DFT results

Task: estimate the PET-OMat-S (machine-learned potential) result for Au substituting for Pt in CoPtNiAl3 (C2/m) (1 in 4).
Answer: substitution energy 1.50 eV

Task: estimate the LDA result for a sheet of alpha-GeSe (Pnma) (4 layers).
Answer: computed smallest direct gap 0.600 eV
Experiment gives GeSe (Pnma) a smallest direct gap of 1.52 eV (nanostructure, 4 layers, diffuse reflectance).

Q: What does r2SCAN give for palladium(001) (d_slab = 5.9 Å)?
A: The surface energy is 1.75 J/m².
As measured, Pd (fcc, Fm-3m) has a mean surface energy of 2.1 J/m².

Q: What does PBEsol give for a neutral vacancy on the H sublattice (V_H) in hexagonal CdClHO (P6_3mc, no. 186) (calculated in a cell of 32 atoms)?
A: The computed widest gap near the Fermi level is 2.028 eV and the computed gap between filled and empty levels is 0.143 eV.

Q: What does PBE give for the (010) surface of Ta2O5 (Pmmn) (19.7 Å film)?
A: The electron affinity is 4.54 eV.
In the lab, Ta2O5 (phase not stated) shows an electron affinity of 3.3 eV.

Q: What does LDA give for trigonal Al2LaPb2 (P-3m1, no. 164)?
A: The density of states within about 0.2 eV of the Fermi level is 0.364 states/eV per atom.

Q: What does vdW-DF give for orthorhombic InNi2Sb(010) (Pmn2_1, no. 31) (d_slab = 6.1 Å)?
A: The work function is 3.92 eV.

Q: What does PBE give for a neutral vacancy on the Ba sublattice (V_Ba) in cubic barium fluoride (Fm-3m, no. 225) (in the barium-rich limit, using a cell of 24 atoms)?
A: The formation energy is 13.28 eV.

Task: estimate the r2SCAN result for neutral interstitial F (F_i) in magnesium oxide (calculated in a cell of 54 atoms).
Answer: largest shift of a host atom 0.797 Å

Task: estimate the PBEsol result for the (001) surface of HfTiO4 (C2/m) (7.2 Å film).
Answer: mean distance to the nearest neighbour 1.915 Å, distance between the film's outermost nuclei 5.830 Å and shortest distance between two atoms 1.795 Å

Q: What does r2SCAN+D3(BJ) give for the (11-20) surface of CaFI (P63/mmc) (11.0 Å film) (remark: doubtful: it includes the strain energy of another functional's geometry)?
A: The surface energy is 0.21 J/m².

Q: What does PBEsol give for MoAl12 (Im-3)?
A: The lattice constant a is 7.541 Å, the density is 3.250 g/cm³, the mean distance to the nearest neighbour is 2.715 Å and the shortest distance between two atoms is 2.715 Å.
When MoAl12 (Im-3) is measured, a = 7.582 Å (cubic) and the density is 3.28 g/cm³ (pycnometric).

Q: What does HSE06+D3(BJ)-ATM give for the (010) surface of TiVO4 (Pmn21) (3.7 Å film)?
A: The largest spin moment on one atom is 0.720 μB.

Task: estimate the rev-vdW-DF2 result for a nanosheet of orthorhombic silicon diphosphide (Pbam, no. 55) (1 monolayer).
Answer: ionization energy 5.59 eV

Task: estimate the LDA result for a nanosheet of monoclinic AsCrSe4 (P2/m, no. 10) (1 monolayer).
Answer: magnetic moment 0.32 μB per atom

Q: What does PBE give for Si4Sn3Ge (P-43m)?
A: The density is 4.255 g/cm³, the mean distance to the nearest neighbour is 2.530 Å, the lattice constant a is 5.955 Å, the mean distance from Ge to its 4 nearest neighbours is 2.480 Å and the mean distance from Sn to its 4 nearest neighbours is 2.613 Å.